Computed values

When cobalt nickel gallium nitride (Co₂NiGaN) (P4/mmm, #123) is calculated with DFT-LDA (remark: doubtful: it includes the strain energy of another functional's geometry), the enthalpy of formation is -0.31 eV/atom.
When the Fe-Co-Pt compound Fe₃CoPt₄ (C2/m, #12) (+1% uniaxial deformation along [001]) is calculated with DFT (PBEsol), the average DOS within approximately ±0.2 eV of the Fermi level is 0.653 states/eV per atom, the electron spin polarization in an energy window around E_F is -40.39 % and the largest atomic spin magnetic moment is 3.059 Bohr magnetons.
We ran DFT (PBE) on sodium potassium sulfide (Na₂KS₃) (Amm2, #38) and found that its volume is 25.9 Å³/atom.
Experiment gives unstrained MnPtGa (P63/mmc) a volume of 15.08 Å³/atom (diffraction). We ran SevenNet-0 (machine-learned potential) on the Mn-Pt-Ga compound MnPtGa (P6₃/mmc, #194) (-0.8% isotropic strain within the (0001) plane) and found that its volume is 15.0 Å³/atom.
We ran MACE-MPA-0 (machine-learned potential) on tantalum silicide (TaSi) (P6₃/mmc, #194) and found that its volume is 20.9 Å³/atom.
We ran DFT (PBE) on Mn2PCl (R3m) and found that its computed minimum vertical band gap is 1.020 eV.
We ran GFN1-xTB (tight binding) on GeSi₅ (P3m1, #156) and found that its elastic stiffness constant C44 is 39.38 GPa, its ν_VRH is 0.273, its calculated Vickers hardness (empirical relation) is 6.711 GPa, its longitudinal wave speed c_L in a polycrystal is 7.341 km s⁻¹, its polycrystalline transverse sound velocity is 4.102 km s⁻¹ and its θ_D from the mean sound velocity is 482.8 K.
When tantalum niobium arsenide (TaNb₄As₅) (C2/m, #12) is calculated with DFT (PBEsol), the volume is 17.9 Å³/atom.
We ran DFT (PBE) on tungsten molybdenum nitride (WMoN₂) (P-6m2, #187) (+2% isotropic strain within the (0001) plane) and found that its min. optical phonon freq. at Γ (imag. as negative) is 96.33 cm-1.
When YSc4N5 (Immm) (-1.6% biaxial strain in the (001) plane) is calculated with r2SCAN meta-GGA, the volume is 11.8 Å³/atom.
When the Ca-Hf-Fe compound CaHfFe₄ (F-43m, #216) is calculated with DFT (PBEsol), the enthalpy of formation is 0.01 eV/atom.
We ran MACE-MPA-0 (machine-learned potential) on PbGeTi2O6 (P4/mmm) and found that its min. optical phonon freq. at Γ (imag. as negative) is -227.7 cm-1.